Calculated properties

HISS gives ordered ZnGa0.5In0.5 [Pmma, No. 51] a density of states within about 0.2 eV of the Fermi energy of 0.295 states/eV per atom. BEEF-vdW predicts that CrMo2SiN2 [P4mm, No. 99] has a density of states within about 0.2 eV of the Fermi energy of 0.518 states/eV per atom. DFT (LDA) gives Ni2AgRu4 [Imm2, No. 44] a density of states within about 0.2 eV of the Fermi energy of 0.986 states/eV per atom. DFT (LDA) gives Pt4MgGa5 [Cm, No. 8] a density of states within about 0.2 eV of the Fermi energy of 0.269 states/eV per atom. DFT-PBEsol gives rutile RuO2 a density of states within about 0.2 eV of the Fermi energy of 0.588 states/eV per atom. DFT (LDA) predicts that Al4NSb3 [Amm2, No. 38] (pressure: 4 GPa) has a density of states within about 0.2 eV of the Fermi energy of 0.213 states/eV per atom. DFT-r2SCAN gives Cu3AsSe4 [I-42m, No. 121] (+1.5% biaxial strain in (110), no Poisson relaxation) a density of states within about 0.2 eV of the Fermi energy of 0.299 states/eV per atom, an elastic strain energy of 4.286 meV per atom and a direction-averaged in-plane stress σip (positive for tension) of 2.198 GPa. DFT-r2SCAN predicts that NbCo2Al [Fm-3m, No. 225] (with the lattice vectors of NbIr2Al) has a density of states within about 0.2 eV of the Fermi energy of 0.283 states/eV per atom, a ⟨vF⟩ of 3.784 10⁵ m/s, a spin polarisation near the Fermi level of 59.23 % and a maximum local spin moment of 1.340 Bohr magnetons. In experiments on unstrained NbCo2Al (Fm-3m), the ordered moment is 0.67 μB (for Co).